First-principles data

CuKCs4O2Te in P4/mmm, tetragonal was studied in HSE06, where its length of lattice vector a equals 6.047 Å, its c equals 8.977 Å, its density equals 4.015 g/cm^3, its mean nearest-neighbor separation equals 2.680 Å and its average distance d_avg from Te to the 12 nearest atoms equals 4.006 Å.

In the lab, LiC2HO2 (P-1) shows a = 3.339, b = 4.93, c = 7.474 Å (120 K, X-ray diffraction, on the paper's own axes). LiC2HO2 in P-1, triclinic was studied in HSE06, where its length of lattice vector a equals 3.383 Å, its lattice constant b equals 4.979 Å, its c equals 7.484 Å, its density equals 1.765 g/cm^3, its mean nearest-neighbor separation equals 1.312 Å and its minimum nearest-neighbour distance equals 1.083 Å.

Within r2SCAN, CuNa2CsS2 in I4mm, tetragonal is found to have a length of lattice vector a of 4.953 Å and a c of 13.54 Å.

As_Si (site 1 of 2) in Co4Mo4GeSi3 in C2, monoclinic (1-in-9 replacement) was studied in r2SCAN, where its length of lattice vector a equals 4.849 Å, its lattice constant b equals 8.239 Å, its c equals 7.419 Å, its mean distance between the dopant and its 12 nearest neighbours equals 2.578 Å and its change in cell volume per atom equals 0.769 %.

Within r2SCAN, AlPd12Sc3 in P4/mmm, tetragonal is found to have a length of lattice vector a of 3.962 Å and a c of 15.69 Å.

Sc substituting for Ta in Ti2Ta2C3 in P-1 (1 in 8) was studied in r2SCAN, where its length of lattice vector a equals 3.132 Å, its lattice constant b equals 5.333 Å, its c equals 5.434 Å, its mean distance between the dopant and its 5 nearest neighbours equals 2.263 Å and its change in cell volume per atom equals 0.883 %.

ZrCuGa in Imm2 was studied in r2SCAN, where its length of lattice vector a equals 4.168 Å, its lattice constant b equals 6.497 Å and its c equals 7.249 Å.

Within r2SCAN, Mn_Ni in Ni3Mg2As in R-3m, rhombohedral (1-in-12 replacement) is found to have a length of lattice vector a of 5.022 Å, a c of 11.26 Å, a mean distance between the dopant and its 12 nearest neighbours of 2.678 Å and a change in cell volume per atom of 1.698 %.

Within r2SCAN, Ga_In in Al5InAs6 in C2, monoclinic (1-in-4 replacement) is found to have a length of lattice vector a of 12.80 Å, a lattice constant b of 5.728 Å, a c of 8.098 Å, a mean distance between the dopant and its 4 nearest neighbours of 2.470 Å and a change in cell volume per atom of -0.886 %.

MoNbS2Se2 in P3m1, trigonal was studied in r2SCAN+D3(BJ), where its length of lattice vector a equals 3.314 Å and its c equals 12.57 Å.

Within r2SCAN, TlGeVCl6 in P312, trigonal is found to have a length of lattice vector a of 6.527 Å and a c of 6.995 Å.

I_S in braggite (Pt3PdS4) (1-in-16 replacement) was studied in r2SCAN, where its length of lattice vector a equals 6.507 Å, its c equals 6.676 Å, its mean distance between the dopant and its 4 nearest neighbours equals 2.555 Å and its change in cell volume per atom equals 2.942 %.

Within r2SCAN, NiPt6Fe5 in Cmmm, orthorhombic is found to have a length of lattice vector a of 3.878 Å, a lattice constant b of 11.63 Å and a c of 7.359 Å.

Within r2SCAN, Zr2Hf6N in Fm-3m, cubic is found to have a length of lattice vector a of 9.009 Å.

Rh substituting for Pd in delafossite PdCoO2 in R-3m (1 in 7) was studied in r2SCAN, where its length of lattice vector a equals 2.820 Å, its c equals 17.75 Å, its mean distance between the dopant and its 2 nearest neighbours equals 1.996 Å and its change in cell volume per atom equals -0.422 %.

Sr_La in IrLa in P63/mmc, hexagonal (1-in-16 replacement) was studied in r2SCAN, where its length of lattice vector a equals 4.492 Å, its c equals 5.750 Å, its mean distance between the dopant and its 6 nearest neighbours equals 3.026 Å and its change in cell volume per atom equals 0.180 %.

Nb_Ta in SnTaS4 in P21/m, monoclinic (1-in-4 replacement) was studied in r2SCAN+D3(BJ), where its length of lattice vector a equals 5.858 Å, its lattice constant b equals 3.517 Å, its c equals 12.44 Å, its mean distance between the dopant and its 6 nearest neighbours equals 2.508 Å and its change in cell volume per atom equals 0.063 %.

AlIn6As4Sb3 in R3m, rhombohedral was studied in r2SCAN, where its length of lattice vector a equals 4.419 Å and its c equals 75.78 Å.

RuSr2LiO6 in Fm-3m, cubic was studied in r2SCAN, where its length of lattice vector a equals 7.794 Å.

As measured, Ca2ScSbO6 (P21/c) has a = 5.509, b = 5.623 Å (powder, 295 K, X-ray Rietveld refinement in P21/n, on the paper's own axes). Ca2ScSbO6 in P21/c was studied in HSE06, where its length of lattice vector a equals 5.488 Å, its lattice constant b equals 5.635 Å, its c equals 9.575 Å, its density equals 4.692 g/cm^3, its mean nearest-neighbor separation equals 2.063 Å and its lattice parameter β (conventional cell) equals 125.0 degrees.

Hg_B in chalcopyrite CuBSe2 (1-in-8 replacement) was studied in r2SCAN, where its length of lattice vector a equals 5.321 Å, its c equals 10.05 Å, its mean distance between the dopant and its 4 nearest neighbours equals 2.550 Å and its change in cell volume per atom equals 5.258 %.

Within r2SCAN, In_Ge in Sc4GeTe3 in Cmmm, orthorhombic (1-in-4 replacement) is found to have a length of lattice vector a of 8.290 Å, a lattice constant b of 11.67 Å, a c of 4.098 Å, a mean distance between the dopant and its 6 nearest neighbours of 2.867 Å and a change in cell volume per atom of 1.177 %.

CsNaTlBi in R3m was studied in r2SCAN, where its length of lattice vector a equals 5.313 Å and its c equals 20.69 Å.

Within PBEsol, Mn2WSi in Fm-3m, cubic is found to have a length of lattice vector a of 5.734 Å, a density of 11.34 g/cm^3, a mean nearest-neighbor separation of 2.483 Å and a minimum nearest-neighbour distance of 2.483 Å.

Within r2SCAN, Cu_Ag in InAgBa4 in P4/mmm, tetragonal (1-in-4 replacement) is found to have a length of lattice vector a of 4.187 Å, a c of 15.76 Å, a mean distance between the dopant and its 8 nearest neighbours of 3.483 Å and a change in cell volume per atom of -0.833 %.

Sn2Au2LaBa in P-3m1, trigonal was studied in r2SCAN, where its length of lattice vector a equals 4.828 Å, its c equals 8.587 Å, its density equals 8.693 g/cm^3, its mean nearest-neighbor separation equals 3.025 Å and its minimum nearest-neighbour distance equals 2.789 Å.

Within r2SCAN, Cu substituting for Au (8-fold site) in Ba3Au8Sn3 in C2/m (4.17% Cu) is found to have a length of lattice vector a of 17.74 Å, a lattice constant b of 4.670 Å, a c of 10.06 Å, a mean distance between the dopant and its 8 nearest neighbours of 2.899 Å and a change in cell volume per atom of -0.367 %.

Ra2Si in Fm-3m was studied in r2SCAN, where its length of lattice vector a equals 8.220 Å.

Al2NbTi3N2 in P3m1, trigonal was studied in r2SCAN, where its length of lattice vector a equals 2.988 Å and its c equals 13.77 Å.

RbH4VO2F4 in C2/c, monoclinic was studied in r2SCAN, where its length of lattice vector a equals 11.96 Å, its lattice constant b equals 6.283 Å and its c equals 9.123 Å.

ZnAgAu2 in P4/mmm, tetragonal was studied in r2SCAN, where its length of lattice vector a equals 3.017 Å, its c equals 7.250 Å, its density equals 14.27 g/cm^3, its mean nearest-neighbor separation equals 2.748 Å and its minimum nearest-neighbour distance equals 2.694 Å.

Within r2SCAN, Sb_Sn in SnGe11 in R3, rhombohedral (1-in-4 replacement) is found to have a length of lattice vector a of 7.029 Å, a c of 20.09 Å, a mean distance between the dopant and its 4 nearest neighbours of 2.654 Å and a change in cell volume per atom of 0.456 %.